trigonal Al2 As3 Ga1 In3 P3 (space group P31m, No. 157) was studied in PBE, where its K_0 equals 61 GPa.
Within PBE, the (11-20) surface of hexagonal C1 O1 Sc2 (space group P-6m2, No. 187) (5.7 Å thick film) is found to have an ionization energy of 2.84 eV.
Nb substituting for Sn (site 2 of 2) in SnSSe (space group P3m1) (25% Nb) was studied in MS2 (remark: doubtful: the moment doesn't fit the electron count, so bands are partly filled on this k-mesh), where its net μ_spin per cell equals 0.716 Bohr magnetons and its largest atomic spin magnetic moment equals 0.533 Bohr magnetons.
Within PBE0, Ag replacing Cu (site 1 of 2) in kesterite copper zinc germanium selenide (substituted fraction x = 1/8) (remark: doubtful: the step to a band edge, which was taken from another method's bands, may not hold here) is found to have a theoretical maximum bandgap in the neighbourhood of the Fermi energy of 1.722 eV and a theoretical gap between the highest occupied and lowest unoccupied levels of 1.722 eV. Experimentally, undoped Cu2ZnGeSe4 (I-4) has a band gap of 1.38 eV (powder, diffuse reflectance).
The (0 0 1) surface of B1 silver chloride (16.3 Å thick film) was studied in TPSS, where its ionization energy equals 5.42 eV. Measurements on AgCl (Fm-3m) find an ionisation energy of 7.55 eV (UPS).
The (110) surface of zinc-blende AlP (space group F-43m) (3.9 Å film) was studied in LDA, where its electron affinity χ equals 4.01 eV.
Within LDA, the (11-20) surface of In2Bi (space group P-6m2) (10.9 Å film) is found to have an average DOS within approximately ±0.2 eV of the Fermi level of 0.474 states/eV per atom.
Within rVV10, a neutral S antisite on the Ta site (next to 6 S) in trigonal S3 Se1 Ta1 W1 (space group P3m1, No. 156) (pure-element reservoirs, 36-atom supercell) is found to have a defect formation energy of 5.05 eV.
Within r2SCAN, trigonal indium gallium aluminum phosphide InGa4AlP6 (space group P3m1, No. 156) is found to have an a-axis lattice constant of 3.891 angstrom and a lattice parameter c of 19.31 angstrom.
Sn replacing In in monoclinic indium aluminum phosphide InAl2P3 (space group Cm, No. 8) (substituted fraction x = 1/6) was studied in PBE, where its a-axis lattice constant equals 6.923 angstrom, its lattice constant b equals 12.02 angstrom, its lattice parameter c equals 6.509 angstrom, its mean distance between the dopant and its 4 nearest neighbours equals 2.632 angstrom and its relative change in mean atomic volume equals 0.331 %.
tetragonal CuGaSe2 (copper gallium diselenide) (space group P4/mmm, No. 123) was studied in r2SCAN, where its cell volume per atom equals 18.3 Å³ per atom. When CuGaSe2 (I-42d) is measured, the volume is 21.76 Å³/atom (293 K, diffraction).
A neutral S vacancy in Zr2CS MAX phase (space group P63/mmc) (32-atom cell) was studied in r2SCAN, where its average nearest-neighbor outward relaxation at the defect site equals 0.006 angstrom and its maximum host-atom displacement equals 0.027 angstrom.
Within vdW-DF, the (100) surface of MgCd4Se2Te3 (space group I-4m2) (6.7 Å film) (remark: doubtful: it includes the strain energy of another functional's geometry) is found to have a surface energy σ of 0.37 J m-2.
The (0 1 0) surface of monoclinic palladium selenide Pd7Se2 (space group P2_1/c, No. 14) (10.7 Å thick film) was studied in PBEsol, where its mean nearest-neighbour distance equals 2.406 angstrom, its film thickness (nucleus to nucleus) equals 10.34 angstrom and its smallest interatomic separation equals 2.345 angstrom.
A 2D slab of rhombohedral S1 Te1 W1 (space group R3m, No. 160) (number of layers: 4) was studied in PBE+D3(BJ), where its cleavage energy equals 0.87 J m-2.
The (11-20) surface of ZnGeN2 (space group R3m) (6.4 Å film) was studied in PBE, where its mean nearest-neighbour distance equals 1.856 angstrom, its film thickness (nucleus to nucleus) equals 5.364 angstrom and its smallest interatomic separation equals 1.761 angstrom.
Within WC, the (0 0 1) surface of orthorhombic cesium barium iodide CsBaI3 (space group Pnma, No. 62) (10.1 Å thick film) is found to have a surface energy σ of 0.16 J m-2.
Within PBE, GaIn3O6 (space group Cm) is found to have a mean bond length at the In site for 4-fold coordination of 2.126 angstrom.
tetragonal ordered Si0.75Ge0.25O2 (space group P-4m2, No. 115) was studied in revPBE+D3(BJ) (remark: doubtful: it includes the strain energy of another functional's geometry), where its enthalpy of mixing ΔH_mix from the Fd-3m end members SiO2 and GeO2 equals 7.511 meV/atom.
Within SevenNet-l3i5 (machine-learned potential), the (0 1 0) surface of CrB-type YGe (5.4 Å thick film) is found to have a surface energy σ of 0.75 J m-2.
As replacing Te (site 1 of 3) in trigonal ordered WSe0.5Te1.5 (space group P3m1, No. 156) (As doping level: 8.33%) was studied in r²SCANh (remark: doubtful), where its net μ_spin per cell equals 0.500 Bohr magnetons and its largest atomic spin magnetic moment equals 0.088 Bohr magnetons.
Within LAK, monoclinic Ge2 Pd3 Pt1 Si2 (space group Pm, No. 6) is found to have a theoretical E_gap of 0.00 eV.
Within SevenNet-l3i5 (machine-learned potential), a 2D slab of Al1 B3 N4 is found to have an average in-plane Young's modulus Y_2D of 177.5 N/m.
A sheet of 2H-SnS2 (space group P-3m1) (2 layers) was studied in revPBE+D3(BJ), where its electron affinity χ equals 5.40 eV. Measurements on SnS2 (P-3m1) find an electron affinity of 4.24 eV.
The (1 0 0) surface of orthorhombic TiSiO4 (titanium orthosilicate) (space group Cmmm, No. 65) (9.4 Å thick film) was studied in rigid-ion Morse (force field), where its surface energy σ equals 2.02 J m-2.
Within PBEsol, the (0 1 0) surface of orthorhombic mercury zinc telluride Hg2ZnTe3 (space group Imm2, No. 44) (6.9 Å thick film) is found to have an electron affinity χ of 4.04 eV.
A neutral Te-on-Pt antisite in PtTe2 (space group P-3m1) (27-atom cell, Te-rich) was studied in PBEsol (remark: doubtful), where its defect formation energy equals 0.80 eV.
The (1 1 0) surface of AlSb (aluminum antimonide) (17.6 Å thick film) was studied in PBE, where its ionization energy equals 4.81 eV. Experimentally, the (110) surface of AlSb (F-43m) has an ionisation energy of 5.22 eV (single crystal, (110) face, 2e+17 carriers per cm³, 300 K, p-type, photoemission threshold).
Within PBEsol, the (11-20) surface of hexagonal C1 Ge1 Si2 (space group P6_3mc, No. 186) (5.1 Å thick film) is found to have a surface energy σ of 0.77 J m-2.
A neutral As-on-Sn antisite (next to 6 As) in Sn4As3P (space group Pm-3m) (32-atom cell) was studied in PBE, where its average DOS within approximately ±0.4 eV of the Fermi level equals 0.368 states/eV per atom.
Within r2SCAN, the (1 0 0) surface of tetragonal ordered Si1.5Ge0.5C (space group I-4m2, No. 119) (4.9 Å thick film) is found to have a mean nearest-neighbour distance of 1.948 angstrom, a film thickness (nucleus to nucleus) of 4.608 angstrom and a smallest interatomic separation of 1.824 angstrom.
The (111) surface of PtAg3 (space group Pm-3m) (9.3 Å film) was studied in PBEsol, where its work function φ equals 4.94 eV.